Calculated properties

- Sn2GeSiO8 (I-4): PBEsol elastic constant C33 221.1 GPa, elastic constant C44 38.07 GPa, VRH Poisson's ratio 0.368, isotropic aggregate V_P 6.563 km s⁻¹, v_t (polycrystal) 3.000 km s⁻¹, Debye temperature Θ_D from the average sound velocity 466.0 K
- Al2NAs (P3m1), in the Al2NP lattice: r2SCAN+D3(BJ) electronic density of states near the Fermi level (within about 0.4 eV) 0.198 states/eV per atom
- hexagonal WC (P-6m2), pressurized to 10 GPa: r2SCAN electronic density of states near the Fermi level (within about 0.2 eV) 0.132 states/eV per atom
- HfGeSi2O8 (Imm2): SevenNet-l3i5+D3(BJ) (machine-learned potential) min. optical phonon freq. at Γ (imag. as negative) -176.5 cm-1
- MoP (P63/mmc), -1.5% [1-100] uniaxial strain: PBEsol mean transverse strain ε_trans 0.388 %
- Mg2LiNaF6 (Amm2), +1% biaxial strain parallel to (100): r2SCAN distance from Li to its farthest first-shell neighbor 1.976 Å
- MoTiC (I-4m2), -1% biaxial strain parallel to (001): PBE average volume per atom 12.9 Å3/atom
- O3-type CrNaO2, -3% [1-100] uniaxial strain: PBEsol (remark: not the ground state) magnetic moment per atom 0.75 μB/atom
- In2GeHfO7 (Cm): PBEsol electron effective mass m* 0.36 m_e
- NbMoN2 (P-3m1), +1% biaxial strain in the (10-10) plane: PET-MAD-S 1.6 (machine-learned potential) energy difference ΔE with respect to the unstrained lattice 3.687 meV per atom, mean in-plane stress (negative in compression) 5.838 GPa
- orthorhombic GeS: rev-vdW-DF2 distance from S to its farthest first-shell neighbor 2.455 Å
- KAgSiF6 (F-43m): PBE Voigt–Reuss–Hill shear modulus 9.82 GPa, VRH Young's modulus 27.19 GPa, elastic constant C11 57.63 GPa, elastic constant C12 29.86 GPa, elastic constant C44 7.77 GPa
- Ag3LuBa2O6 (P4/mmm): PBEsol lattice parameter a 4.011 Å, c 12.32 Å, density 7.279 g/cm3, average distance from each atom to its closest neighbor 2.197 Å
- ZnMgSe2 (Cmmm): PBEsol electron effective mass m* 0.15 m_e
- Ca2Mg4AsBi3 (Cm): PBE+D3(BJ) directionally averaged hole effective mass (harmonic mean) 0.111 m_e
- InBP2 (R3m), +2.4% biaxial strain parallel to (0001): PBEsol average volume per atom 18.5 Å3/atom
- CdSnGa4O8 (F-43m): MACE-MPA-0 (machine-learned potential) isotropic aggregate V_P 5.002 km s⁻¹, v_t (polycrystal) 1.825 km s⁻¹, Debye temperature Θ_D from the average sound velocity 266.9 K
- rutile TiO2 (P42/mnm), -0.8% uniaxial strain along [001]: Buckingham (force field) average volume per atom 10.1 Å3/atom; vs experiment: unstrained TiO2 (P42/mnm): volume 10.41 Å³/atom (diffraction)
- Mn2CoPd (P-6m2): vdW-DF (remark: not the ground state) magnetic moment per atom 2.29 μB/atom
- cubic AlLaO3 (Pm-3m), -2% [001] uniaxial strain: MS2 average volume per atom 10.7 Å3/atom; vs experiment: unstrained AlLaO3 (Pm-3m): volume 11.08 Å³/atom (diffraction)
- La2Ag4CdGa (R-3m): PBEsol calculated electronic band gap 0.00 eV
- pseudobrookite-type Ti2MgO5: AM05 average volume per atom 11.4 Å3/atom; vs experiment: volume 11.37 Å³/atom (diffraction)
- cubic TiBaO3 (Pm-3m), +1% biaxial strain parallel to (001): PBE electron effective mass m* 0.62 m_e; vs experiment: unstrained TiBaO3 (P4mm): electron mass 6.5 m_e
- Ga3Al3As5Sb (P3m1), -1% biaxial strain in the (0001) plane: PBEsol (remark: without LO-TO splitting) ω_max(Γ) 373 cm-1
- ZnTi4SiC2 (P-6m2): PBE electronic density of states near the Fermi level (within about 0.2 eV) 0.496 states/eV per atom
- CuTa2 (P4/mmm): PW91 Debye temperature Θ_D from the average sound velocity 253.5 K
- TiZrSr2O6 (Fm-3m), -2% biaxial strain parallel to (111): PBEsol electron effective mass m* 0.55 m_e
- GeSi2O6 (C222), -1% biaxial strain in the (100) plane: PBEsol energy difference ΔE with respect to the unstrained lattice 1.720 meV per atom, mean in-plane stress (negative in compression) -1.671 GPa
- Bi2Te3, ultrathin sheet: PBE+D4 E_vac − E_CBM 4.36 eV
- ZrTiSrBaO6 (F-43m), -2.4% biaxial strain parallel to (001): r2SCAN (remark: doubtful) directionally averaged hole effective mass (harmonic mean) 1.198 m_e
- TaMoSe2Te2 (P-6m2): PBE+D3(BJ) density 8.529 g/cm3, average distance from each atom to its closest neighbor 2.668 Å, lattice parameter a 3.407 Å, c 13.37 Å, mean distance d_avg of the 6 nearest atoms from the Ta site 2.780 Å
- Pd2BaPGe (P4mm): PBEsol elastic constant C33 127.9 GPa, elastic constant C44 52.11 GPa